First-principles data

Calculations on S substituting for N (site 2 of 7) in Y3Sc2Al2N7 (R3m) (1 in 21) with r2SCAN yield a cell parameter a of 3.258 angstrom, a c-axis lattice parameter of 55.69 angstrom, a ⟨dNN⟩ (dopant site, 6-fold coordination) of 2.502 angstrom and a lattice volume change on a per-atom basis of 3.035 %.
Calculations on ScGaS3 (No. 161) with PBE yield a cell parameter a of 6.396 angstrom, a c-axis lattice parameter of 17.27 angstrom, a ρ of 3.434 g/cc, a mean NN distance of 2.402 angstrom and an average distance between Sc and its 6 nearest neighbours of 2.577 angstrom.
With PBE, we obtain for ordered In0.5Ga0.5N (No. 156) (biaxially strained by -1% in the ordered crystal's own (0001) plane) a cell parameter a of 3.364 angstrom and a c-axis lattice parameter of 5.593 angstrom.
Calculations on As-site P (PAs) (site 2 of 4) in GaAl5As6 (No. 25) (1 out of 12) with PBEsol yield a cell parameter a of 4.003 angstrom, a lattice parameter b of 12.02 angstrom, a c-axis lattice parameter of 5.654 angstrom, a ⟨dNN⟩ (dopant site, 4-fold coordination) of 2.387 angstrom and a lattice volume change on a per-atom basis of -0.976 %.
With LDA, we obtain for TaGeC2 (No. 186) a cell parameter a of 3.251 angstrom, a c-axis lattice parameter of 11.22 angstrom, a ρ of 8.979 g/cc, a mean NN distance of 2.007 angstrom and a shortest interatomic contact of 1.974 angstrom.
Calculations on Se-site P (PSe) (2-fold site) in ordered Ba1.5Sr0.5H3NSe6 (No. 174) (1 out of 12) with r2SCAN yield a cell parameter a of 8.529 angstrom, a c-axis lattice parameter of 9.059 angstrom, a mean dopant–nearest-neighbour distance of 1.628 angstrom and a lattice volume change on a per-atom basis of -0.043 %.
Calculations on Mg2BiSb3O12 (No. 35) with r2SCAN yield a cell parameter a of 6.646 angstrom, a lattice parameter b of 6.674 angstrom and a c-axis lattice parameter of 9.397 angstrom.
Calculations on Li2NaHg (No. 225) with r2SCAN yield a cell parameter a of 6.832 angstrom, a ρ of 4.947 g/cc, a mean NN distance of 2.958 angstrom and an average distance between Hg and its 8 nearest neighbours of 2.958 angstrom.
With PBE, we obtain for NaBiO2 (C2/c) a cell parameter a of 7.355 angstrom, a lattice parameter b of 7.312 angstrom, a c-axis lattice parameter of 5.981 angstrom, a ρ of 6.809 g/cc, a mean NN distance of 2.218 angstrom and a lattice parameter β (conventional cell) of 126.8 deg. As measured, it has a = 7.392, b = 7.255, c = 5.882 Å (diffraction, on the paper's own axes).
With r2SCAN, we obtain for Sn-site In (InSn) in ordered Sn0.5Si0.5O2 (No. 65) (1 out of 4) a cell parameter a of 6.293 angstrom, a lattice parameter b of 6.491 angstrom, a c-axis lattice parameter of 2.947 angstrom, a ⟨dNN⟩ (dopant site, 6-fold coordination) of 2.102 angstrom and a lattice volume change on a per-atom basis of 1.506 %.
With PBE, we obtain for Cu-site Mn (MnCu) in AgCuS (No. 62) (25% Mn-doped) a cell parameter a of 8.955 angstrom, a lattice parameter b of 3.961 angstrom, a c-axis lattice parameter of 6.711 angstrom, a ⟨dNN⟩ (dopant site, 3-fold coordination) of 2.323 angstrom and a lattice volume change on a per-atom basis of 6.362 %.
Calculations on Ba-site La (LaBa) in BaGaGeH (No. 8) (16.7% La-doped, under +4.5% (11-20) epitaxial strain) with PBE yield a cell parameter a of 7.917 angstrom, a lattice parameter b of 4.274 angstrom, a c-axis lattice parameter of 5.465 angstrom, a ⟨dNN⟩ (dopant site, 3-fold coordination) of 2.408 angstrom and a lattice volume change on a per-atom basis of -0.893 %.
With rev-vdW-DF2, we obtain for MnPS3 (No. 12) a cell parameter a of 5.995 angstrom, a lattice parameter b of 10.40 angstrom and a c-axis lattice parameter of 6.695 angstrom. When MnPS3 (C2/m) is measured, a = 6.078, b = 10.533, c = 6.789 Å (monoclinic layered, single crystal, single-crystal XRD, on the paper's own axes).
With r2SCAN, we obtain for Te-site I (ITe) (site 2 of 3) in Cd2Zn4S3Te3 (No. 8) (1 out of 9) a cell parameter a of 13.89 angstrom, a lattice parameter b of 4.219 angstrom, a c-axis lattice parameter of 11.86 angstrom, a ⟨dNN⟩ (dopant site, 4-fold coordination) of 2.884 angstrom and a lattice volume change on a per-atom basis of 1.290 %.
Calculations on S-site Cl (ClS) (site 1 of 2) in InGaS3 (No. 155) (1 out of 18) with PBEsol yield a cell parameter a of 6.386 angstrom, a c-axis lattice parameter of 17.24 angstrom and a lattice volume change on a per-atom basis of 1.942 %.
With PBEsol, we obtain for RuNiSi2 (No. 4) a cell parameter a of 4.558 angstrom, a lattice parameter b of 4.603 angstrom and a c-axis lattice parameter of 4.561 angstrom.